Task: estimate the r2SCAN0 result for wurtzite InAs (P63mc) (+6.75% shear strain between [0001] and [1-100]) (remark: doubtful).
Answer: calculated band gap 1.19 eV
Experimentally, InAs (wurtzite, P63mc) has a band gap of 0.44 eV (nanostructure, 300 K, polarized photocurrent spectroscopy).

Q: What does MS-B86bl give for Sc2YAs3 (I4/mmm) (remark: doubtful: it includes the strain energy of another functional's geometry)?
A: The formation energy is -1.47 eV per atom.